Calculated properties

Al1 Ga2 In2 P5 [C2], C2 configuration by MS2 (remark: doubtful: it includes the strain energy of another functional's geometry) => energy relative to the Imm2 order -0.784 meV/atom
Al2 Pt1 Ta1 [I4/mmm] by PBEsol => density of states within about 0.2 eV of the Fermi level 0.575 states/eV per atom, mean Fermi velocity 3.598 10⁵ m/s
ZrCoP [F-43m] by WC => mean electron effective mass 2.60 m_e
Al4SnO8 [C2/m] by PBEsol => transverse speed of sound in a polycrystal 4.524 km/s, elastic Debye temperature 682.6 K
Br1 Sb1 Zn2 [P3m1] by PBEsol => formation energy -0.21 eV/atom
Cd5S4Se [Cm], +2% biaxial strain in the (010) plane by r2SCAN => lattice constant a 14.20 Å, lattice constant b 4.114 Å, lattice constant c 10.48 Å, density 4.797 g/cm³, mean distance to the nearest neighbour 2.575 Å, shortest distance from Se to its first shell of neighbours 2.653 Å
trigonal SrGe$_2$ by PBEsol => volume 25.1 Å³/atom; vs measured: volume = 25.11 Å³/atom (diffraction)
O4 Ta1 Y1 [P$\bar{4}$m2] by LDA (remark: without LO-TO splitting) => highest zone-center phonon frequency 682 cm-1; vs measured: O4 Ta1 Y1 (C2/c): highest zone-centre phonon = 825 cm⁻¹ (powder, Raman at room temperature)